{"formula": "CdGa2Se2Te2", "sg": "P1", "xc": "r²SCAN", "enthalpy of formation [eV/atom]": -0.60}
{"formula": "Zn4AuP7 (zinc gold phosphide)", "sg": "P1", "case": "dopants on nearby sites", "xc": "PET-OMat-S (machine-learned potential)", "pairwise interaction energy ΔE_int (positive = repulsive) [eV]": -0.347}
{"formula": "Y4CSeS2", "sg": "P2/m", "xc": "r²SCAN+SOC", "density of states within about 0.4 eV of the Fermi energy [states/eV per atom]": 0.274}
{"formula": "InGa4PN3Sb", "sg": "Cm", "xc": "r²SCAN", "calculated density [g cm⁻³]": 5.893, "mean nearest-neighbour distance [Å]": 2.096, "lattice constant a [Å]": 12.10, "length of lattice vector b [Å]": 3.549, "unit-cell parameter c [Å]": 8.957, "conventional-cell β [degrees]": 120.4}
{"formula": "CaGeO3", "sg": "R-3", "case": "(11-20) surface, 5.2 Å film", "xc": "rigid-ion Morse (force field)", "γ_surf [J m⁻²]": 1.31}
{"formula": "Cs2Rb2OBr2", "sg": "I4/mmm", "xc": "PBE0-1/3", "remark": "doubtful: it includes the strain energy of another functional's geometry", "Rb4OBr2–Cs4OBr2 mixing energy (I4/mmm endmembers as reference) [meV atom⁻¹]": -27.51}
{"formula": "Si5CGe4", "sg": "I-4", "case": "neutral vacant C site, 40-site supercell", "xc": "LAK", "theoretical largest eigenvalue gap in the neighborhood of the Fermi level [eV]": 0.223, "theoretical HOMO-LUMO energy gap ΔEHL [eV]": 0.000}
{"formula": "W3Mo3Al2", "sg": "R32", "case": "(10-10) surface, 10.1 Å film", "xc": "optPBE-vdW", "workfunction [eV]": 4.54}
{"formula": "Cr2MnZnF8 (chromium manganese zinc fluoride)", "sg": "C2/m", "xc": "r²SCAN", "remark": "not the ground state", "maximum spin magnetic moment on a single atom [μB]": 4.388}
{"formula": "BaV2CoO8 (barium vanadium cobalt oxide)", "sg": "P-3", "xc": "r²SCAN", "maximum spin magnetic moment on a single atom [μB]": 3.275}
{"formula": "GeSiC", "sg": "P1", "case": "neutral vacant Ge site (site 1 of 4), 48-site supercell", "xc": "r²SCAN", "density of states within about 0.4 eV of the Fermi energy [states/eV per atom]": 0.117}
{"formula": "W-Pt compound WPt3", "sg": "P63/mmc", "xc": "r²SCAN+D3(BJ)+SOC", "enthalpy of formation [eV/atom]": -0.20}
{"formula": "TiMo3Te8", "sg": "P-6m2", "xc": "LDA", "density of states within about 0.4 eV of the Fermi energy [states/eV per atom]": 0.294}
{"formula": "Sr-Ca-Pd compound SrCa2Pd2", "sg": "P4/mbm", "xc": "WC", "remark": "doubtful: it includes the strain energy of another functional's geometry", "enthalpy of formation [eV/atom]": -0.56}
{"formula": "ordered ScAs0.5Sb0.5", "sg": "R-3m", "case": "Te incorporated on the Sb sublattice, 1 out of 7", "xc": "LDA", "remark": "doubtful: it includes the strain energy of another functional's geometry", "energy of substitution [eV]": -0.92}
{"formula": "EuMoO4", "sg": "I41/a", "case": "(001) surface, 8.6 Å film", "xc": "PBEsol", "magnetic moment [μB per atom]": 1.17}
{"formula": "double perovskite NaMgLaWO6", "sg": "C2/m", "case": "Sr incorporated on the Na sublattice, 1 out of 4", "xc": "r²SCAN", "net μ_spin per cell [μB]": 1, "maximum spin magnetic moment on a single atom [μB]": 0.173}
{"formula": "V-Pt compound VPt3", "sg": "P63/mmc", "xc": "CHGNet 0.3.0 (machine-learned potential)", "cell volume per atom [Å^3/atom]": 15.0, "experimental value": "VPt3 (Pm-3m): volume 14.59 Å³/atom (diffraction)"}
{"formula": "Fe2PdAl2B2", "sg": "Cmmm", "case": "neutral B vacancy, 35-atom cell", "xc": "MGGAC", "remark": "doubtful", "net μ_spin per cell [μB]": 13.95}
{"formula": "Ru-Co-Ni-Al compound Ru2CoNi2Al5", "sg": "P4/mmm", "xc": "SevenNet-l3i5 (machine-learned potential)", "enthalpy of formation [eV/atom]": -0.69}
{"formula": "Ta-Pd-Cu compound TaPd2Cu", "sg": "P4/mmm", "xc": "PBEsol", "enthalpy of formation [eV/atom]": -0.27}
{"formula": "Ca-Pd-Ga compound CaPdGa11", "sg": "P-1", "case": "neutral vacant Ga site (7-fold site), 26-site supercell", "xc": "HSE06", "density of states within about 0.4 eV of the Fermi energy [states/eV per atom]": 0.307}
{"formula": "SrTaF7 (strontium tantalum fluoride)", "sg": "P21/m", "case": "(010) facet, 10.8 Å slab", "xc": "r²SCAN", "IP [eV]": 9.58}
{"formula": "Ag3PSe4", "sg": "Pmn21", "case": "(100) surface, 3.9 Å film", "xc": "r²SCAN", "mean nearest-neighbour distance [Å]": 2.346, "distance between the top and bottom atomic planes of the slab [Å]": 3.787, "separation of the closest pair of atoms [Å]": 2.217}
{"formula": "V3GaO8 (vanadium gallium oxide)", "sg": "Cm", "case": "Ti incorporated on the vanadium sublattice (site 1 of 3), Ti doping level: 11.1%", "xc": "r²SCAN", "lattice constant a [Å]": 12.04, "length of lattice vector b [Å]": 3.658, "unit-cell parameter c [Å]": 6.465, "average bond length at the dopant site (4 nearest neighbors) [Å]": 1.877, "ΔV_atom/V_atom [%]": 1.012}
{"formula": "RbLiTe", "sg": "P4/nmm", "case": "neutral Te vacancy, 48-atom cell", "xc": "HSE06", "theoretical largest eigenvalue gap in the neighborhood of the Fermi level [eV]": 2.030}
{"formula": "TiVWFe7Co2", "sg": "Cm", "xc": "r²SCAN", "remark": "doubtful: it includes the strain energy of another functional's geometry", "enthalpy of formation [eV/atom]": 0.18}
{"formula": "Rb2CuTaSe4 (rubidium copper tantalum selenide)", "sg": "Fddd", "xc": "optB88-vdW", "remark": "doubtful: it includes the strain energy of another functional's geometry", "enthalpy of formation [eV/atom]": -1.03}
{"formula": "MgLa2Ga2", "case": "(100) film, about 8 Å thick (on the ordered crystal's own axes), with Si for the outermost Ga", "xc": "LDA", "density of states within about 0.2 eV of the Fermi energy [states/eV per atom]": 0.796}
{"formula": "RhWO5 (rhodium tungsten oxide)", "sg": "Pmma", "xc": "HSE06", "magnetic moment [μB per atom]": 0.15}
{"formula": "Sc-Zn-Ga compound Sc3ZnGa2", "sg": "P4/mmm", "case": "neutral Ga-on-Zn antisite defect, 24-site supercell", "xc": "HSE06", "density of states within about 0.4 eV of the Fermi energy [states/eV per atom]": 0.384}
{"formula": "La3PdCu3", "sg": "C2", "case": "Lu substituting for La (12-fold site), 1 in 15", "xc": "r²SCAN+D3(BJ)-ATM", "density of states within about 0.4 eV of the Fermi energy [states/eV per atom]": 0.768}